Calculated properties

MnNiAlSi (space group F-43m), (110) surface, 4.0 Å film
functional: PBE
average nearest-neighbor distance: 2.423 Å
slab thickness between the outermost nuclei: 2.611 Å
closest atom–atom distance: 2.377 Å

WSeTe (space group P-3m1), sheet, 2 layers
functional: PBE+D3(BJ)
remark: doubtful
electron affinity χ: 4.43 eV

Ni₂TlS₂ (space group No. 139), (1 0 1) surface plane, film 3.6 angstroms in thickness
functional: PBEsol
E_surf: 0.46 J/m^2

Ti₃MoAl₂N₂ (space group No. 156), neutral molybdenum monovacancy, vs. pure elements, 32 atoms/cell
functional: PET-OMat-S (machine-learned potential)
E_f: 1.69 eV

Sc2InN3 (space group P-3m1)
functional: HSE06
calculated band gap E_g: 2.15 eV

MnBiSbTe₄ (space group No. 160)
functional: PET-OMat-S+D3(BJ) (machine-learned potential)
VRH shear modulus G: 18.96 GPa
Young's modulus (Voigt–Reuss–Hill average): 48.78 GPa
elastic stiffness constant C11: 66.09 GPa
elastic stiffness constant C12: 24.40 GPa
elastic stiffness constant C13: 27.78 GPa
elastic stiffness constant C33: 51.95 GPa

Co2Ni2Cu, (001) film, about 12 Å thick (on the ordered crystal's own axes), with Pt for the outermost Co
functional: PBEsol
average nearest-neighbor distance: 2.444 Å
height difference Δz between the highest and lowest atoms: 11.52 Å
separation between a replacement atom and the closest atom in the rest of the thin film: 2.528 Å

Ge5C3 (space group P-43m)
functional: LDA
atomic volume: 13.7 Å^3/atom

SnBiSbTe4 (space group R3m), sheet, 2 layers
functional: HSEsol
remark: doubtful
electron affinity χ: 4.40 eV

ZnO (zinc oxide), (101̄0) surface plane, film 8.5 angstroms in thickness
functional: PBEsol
electron affinity χ: 4.77 eV
experiment: electron affinity = 4.6 eV ((10-10) face)

anatase hafnium oxide (space group No. 141), (1 0 0) surface plane, film 4.0 angstroms in thickness
functional: PBE0@PBE
electron affinity χ: 2.00 eV
experiment: HfO2 (phase not stated): electron affinity = 2.5 eV

HfZrSe2Te2 (space group P3m1), neutral Se vacancy (next to 3 Zr), 24-atom cell
functional: r2SCAN+D3(BJ)
average outward movement of the atoms coordinating the defect site: 0.054 Å
maximum atomic displacement in the host lattice: 0.055 Å

Co₃NiSi₈ (space group No. 221), indium dopant on a silicon site, substituted fraction x = 1/16
functional: revPBE
DOS within ~0.4 eV of E_F: 0.318 states/eV per atom

CoCu (space group No. 12), (1 0 0) surface plane, film 8.2 angstroms in thickness
functional: PBE
average nearest-neighbor distance: 2.452 Å
slab thickness between the outermost nuclei: 6.380 Å
closest atom–atom distance: 2.384 Å

GaAl₂As₃ (space group No. 156), mercury dopant on a gallium site, substituted fraction x = 1/4
functional: WC
calculated widest band gap in the vicinity of the Fermi level: 0.724 eV
calculated energy of the lowest unoccupied state relative to the highest occupied state: 0.000 eV

Pd4Si3Ge (space group Pm)
functional: PBEsol
D_calc: 8.140 g/cm^3
average nearest-neighbor distance: 2.439 Å
unit cell dimension a: 5.590 Å
lattice parameter b: 3.476 Å
lattice parameter c: 6.116 Å
conventional unit-cell parameter β: 90.02 degrees

4H-cadmium iodide, 2D sheet, 1 monolayer
functional: HSE06@PBE
calculated minimum direct band gap: 3.561 eV
experiment: CdI2 (P63mc): smallest direct gap = 3.8 eV (at an unstated temperature, by optical reflectivity, on a single crystal)

RuNiSi₂ (space group No. 123)
functional: PBEsol
lowest zone-center optical phonon frequency (negative if imaginary): 128.2 cm-1

hcp platinum, (101̄0) surface plane, film 4.8 angstroms in thickness
functional: PBEsol
remark: doubtful: it includes the strain energy of another functional's geometry
E_surf: 1.72 J/m^2
experiment: Pt (phase not stated): mean surface energy = 2.28 J/m² (at melting point)

ordered W₀.₅Mo₀.₅S₁.₅Se₀.₅ (space group No. 6), 2D sheet, 2 ML
functional: LDA
calculated band gap E_g: 0.99 eV

MgZn₂S₃ (space group No. 160), (112̄0) surface plane, film 7.7 angstroms in thickness
functional: HSEsol
valence band maximum below the vacuum level: 7.00 eV

LiBiO₃ (lithium bismuthate) (space group No. 148)
functional: MACE-MPA-0 (machine-learned potential)
formation energy per atom: -1.34 eV/atom

W₃S₄Se₂ (space group No. 8), 2D sheet, 1 monolayer
functional: LDA
remark: doubtful
conduction-band effective mass: 0.63 m_e

Zn4S3Te (space group Amm2)
functional: PBEsol
incompressibility: 68 GPa

ordered GeS₀.₅Se₀.₅ (space group No. 26), 2D sheet, 3 ML
functional: HSE06@PBE
remark: doubtful
electron affinity χ: 3.23 eV

ordered SrHf₀.₅Zr₀.₅O₃ (space group No. 87), (1 0 0) surface plane, film 5.8 angstroms in thickness
functional: PBE
E_surf: 0.97 J/m^2

Mn3Al (space group Fm-3m)
functional: MACE-MPA-0 (machine-learned potential)
remark: not the ground state
atomic volume: 11.9 Å^3/atom

AlGaMgO₄ (space group No. 160), neutral aluminum-on-gallium antisite defect, cell size N_atoms = 28
functional: HSE06@PBE
calculated widest band gap in the vicinity of the Fermi level: 4.517 eV
calculated energy of the lowest unoccupied state relative to the highest occupied state: 4.517 eV

Ta₂NbC₃ (space group No. 71), (0 0 1) surface plane, film 9.5 angstroms in thickness
functional: PBE
DOS within ~0.2 eV of E_F: 0.405 states/eV per atom

δ-Ni₂Al₃, (101̄0) surface plane, film 7.0 angstroms in thickness
functional: PBEsol
DOS within ~0.2 eV of E_F: 0.391 states/eV per atom

ordered Hf₀.₂₅Zr₀.₂₅Ti₀.₅N (space group No. 12), neutral nitrogen monovacancy (next to 2 Hf, 3 Ti and 1 Zr), cell size N_atoms = 32
functional: r²SCAN
average outward movement of the atoms coordinating the defect site: 0.064 Å
maximum atomic displacement in the host lattice: 0.107 Å

Cu₃Sn (space group No. 194), (0001) surface plane, film 6.4 angstroms in thickness
functional: PBEsol
E_surf: 1.15 J/m^2